Computed values

Within r2SCAN+rVV10, WTe3 in Cmcm is found to have an electronic DOS in a window of about ±0.2 eV centered on the Fermi energy of 0.365 states/eV per atom.

Rh4AlHf5 in P4/mmm (at 3 GPa) was studied in BEEF-vdW, where its electronic DOS in a window of about ±0.2 eV centered on the Fermi energy equals 0.797 states/eV per atom.

Zn2Ag3CuSr4 in Cm (-1% biaxial strain in the (001) plane) was studied in GGA-PBEsol (remark: doubtful), where its electronic DOS in a window of about ±0.2 eV centered on the Fermi energy equals 0.515 states/eV per atom.

Within GGA-PBEsol, PbAl2GaLa2 in P-6m2 (on the lattice of La2GaAl2Ge) is found to have an electronic DOS in a window of about ±0.2 eV centered on the Fermi energy of 0.412 states/eV per atom.

Sb3GaS4Te2 in Cm was studied in DFT-LDA, where its electronic DOS in a window of about ±0.2 eV centered on the Fermi energy equals 0.308 states/eV per atom.

Within TM, IrY3 in Cmcm is found to have an electronic DOS in a window of about ±0.2 eV centered on the Fermi energy of 1.179 states/eV per atom.

Y3RuTl3Ge2 in P-62m was studied in v2-sregTM, where its electronic DOS in a window of about ±0.2 eV centered on the Fermi energy equals 0.340 states/eV per atom.

Within vdW-DF-cx, SnInCuCo3 in P3m1 is found to have an electronic DOS in a window of about ±0.2 eV centered on the Fermi energy of 0.692 states/eV per atom.

Within r²SCAN, PtAg3 in P63/mmc (started as Cmcm) is found to have an electronic DOS in a window of about ±0.2 eV centered on the Fermi energy of 0.268 states/eV per atom and a relative energy vs. the I4/mmm polymorph of 130.0 meV per atom.

Within BEEF-vdW, Hf4MnPd3 in P4/mmm (on the lattice of Ti4MnPd3) is found to have an electronic DOS in a window of about ±0.2 eV centered on the Fermi energy of 0.745 states/eV per atom.

PbSi3C2Ge2 in Cm (at 1.5 GPa) was studied in DFT-LDA, where its electronic DOS in a window of about ±0.2 eV centered on the Fermi energy equals 0.258 states/eV per atom.

PtAuF6 in R-3 (at 4 GPa) was studied in vdW-DF3-opt1 (remark: doubtful: a missing or small moment may come from starting with too little spin, or none), where its electronic DOS in a window of about ±0.2 eV centered on the Fermi energy equals 1.131 states/eV per atom.

Within vdW-DF3-opt1, Pd4Sr2As3 in I-4m2 is found to have an electronic DOS in a window of about ±0.2 eV centered on the Fermi energy of 0.466 states/eV per atom.

Within MS0, CoRu3Hf4 in Pmmm (+1% biaxial strain in the (001) plane) is found to have an electronic DOS in a window of about ±0.2 eV centered on the Fermi energy of 0.384 states/eV per atom, a near-E_F spin polarization of 44.05 % and a largest single-site spin moment (m_max) of 1.490 μB.

GaZnY in P-6m2 was studied in GGA-PBEsol, where its electronic DOS in a window of about ±0.2 eV centered on the Fermi energy equals 0.579 states/eV per atom, its mean carrier speed at the Fermi energy equals 5.307 10⁵ m/s and its relative energy vs. the P63/mmc polymorph equals 8.17 meV per atom.

La6GeBi2 in Amm2 was studied in r2SCAN+D3(BJ), where its electronic DOS in a window of about ±0.2 eV centered on the Fermi energy equals 1.028 states/eV per atom.

Within r2SCAN+D3(BJ), ZrNb2Se4Te2 in P-3m1 is found to have an electronic DOS in a window of about ±0.2 eV centered on the Fermi energy of 0.536 states/eV per atom.

MnAu4Te4 in I-42m was studied in r²SCAN, where its electronic DOS in a window of about ±0.2 eV centered on the Fermi energy equals 0.427 states/eV per atom, its near-E_F spin polarization equals 21.91 % and its largest single-site spin moment (m_max) equals 4.364 μB.

Pt5Ni in P4/mmm was studied in r²SCAN, where its electronic DOS in a window of about ±0.2 eV centered on the Fermi energy equals 1.032 states/eV per atom, its near-E_F spin polarization equals -31.88 % and its largest single-site spin moment (m_max) equals 1.049 μB.

C49 ZrSi2 (at 15 GPa) was studied in mTASK, where its electronic DOS in a window of about ±0.2 eV centered on the Fermi energy equals 0.151 states/eV per atom.

PdMn2Ta3 in P4/mmm was studied in OFR2, where its electronic DOS in a window of about ±0.2 eV centered on the Fermi energy equals 0.476 states/eV per atom.

Within r²SCAN, CaMn2Bi2 in P-3m1 (remark: not the ground state) is found to have an electronic DOS in a window of about ±0.2 eV centered on the Fermi energy of 0.349 states/eV per atom, a near-E_F spin polarization of -68.07 % and a largest single-site spin moment (m_max) of 4.415 μB. Measurements on it find an ordered moment of 3.85 μB (trigonal CaAl2Si2-type, for Mn, neutron diffraction).

Within rMS-RPBEl, Ga2Ni4La3 in C2/m is found to have an electronic DOS in a window of about ±0.2 eV centered on the Fermi energy of 0.779 states/eV per atom.

Within HSE, Fe4Sc2SiGeC2 in Amm2 (remark: doubtful: the average over energy may be far from the value at the Fermi level itself, and can even change the other way) is found to have an electronic DOS in a window of about ±0.2 eV centered on the Fermi energy of 0.427 states/eV per atom.

Within GGA-PBEsol, Pd2Ta3 in I4/mmm is found to have an electronic DOS in a window of about ±0.2 eV centered on the Fermi energy of 0.681 states/eV per atom.

Within DFT-LDA, Ga2Co2Yb in I4/mmm (-3% biaxial strain in the (001) plane, other dimensions held) is found to have an electronic DOS in a window of about ±0.2 eV centered on the Fermi energy of 0.604 states/eV per atom, an E_strain of 19.93 meV per atom and an avg. in-plane stress (+ = tension) of -7.522 GPa.

RhFeMnGe in F-43m (-1.6% biaxial strain in the (111) plane) was studied in HSE (remark: doubtful: the cells may be in different spin or electronic states, so their differences needn't come from the stated change), where its electronic DOS in a window of about ±0.2 eV centered on the Fermi energy equals 0.250 states/eV per atom, its near-E_F spin polarization equals 36.23 % and its largest single-site spin moment (m_max) equals 3.775 μB.

AlGa3N2As2 in Pm (-1% biaxial strain in the (001) plane) was studied in HSE, where its electronic DOS in a window of about ±0.2 eV centered on the Fermi energy equals 0.012 states/eV per atom.

Ga2Mn2Sc2C in C2/m (at 20 GPa) was studied in GGA-PBEsol, where its electronic DOS in a window of about ±0.2 eV centered on the Fermi energy equals 0.511 states/eV per atom.

PbHf4C2Se in P-6m2 was studied in r2SCAN+SOC, where its electronic DOS in a window of about ±0.2 eV centered on the Fermi energy equals 0.277 states/eV per atom.

Within r²SCAN, D1a Ni4Mo is found to have an electronic DOS in a window of about ±0.2 eV centered on the Fermi energy of 0.978 states/eV per atom.

Ni2Pd3PtSi3 in Amm2 was studied in DFT-LDA, where its electronic DOS in a window of about ±0.2 eV centered on the Fermi energy equals 0.244 states/eV per atom.